Simulation summary

orthorhombic Y$_{4}$EuGe$_{2}$Si$_{2}$ (#64) by PBE+U -> V/N 24.7 Å3/atom
tetragonal silicon dioxide (#92), at 4 GPa by non-SCC DFTB (tight binding) -> V/N 10.9 Å3/atom [observed: SiO2 (P41212) at ambient pressure: volume 14.11 Å³/atom (10 K, diffraction)]
Al4Se3S (P3m1) by PBE+D3(BJ) -> V/N 23.7 Å3/atom
A15 vanadium-gallium (#223), +1% biaxial strain parallel to (001) by PET-OMat-S (machine-learned potential) -> V/N 13.8 Å3/atom
wolfram by PBEsol -> V/N 15.7 Å3/atom [observed: volume 15.85 Å³/atom (diffraction)]
2H-WSe2 (P63/mmc) by LDA -> V/N 19.5 Å3/atom [observed: volume 20.15 Å³/atom (diffraction)]
monoclinic Sb$_{4}$SeS$_{5}$ (#11) by PET-OMat-S+D3(BJ) (machine-learned potential) -> V/N 23.9 Å3/atom
tetragonal Au$_{7}$Fe (#139), +2% strain applied along the [110] axis by PET-OMat-S (machine-learned potential) -> V/N 17.5 Å3/atom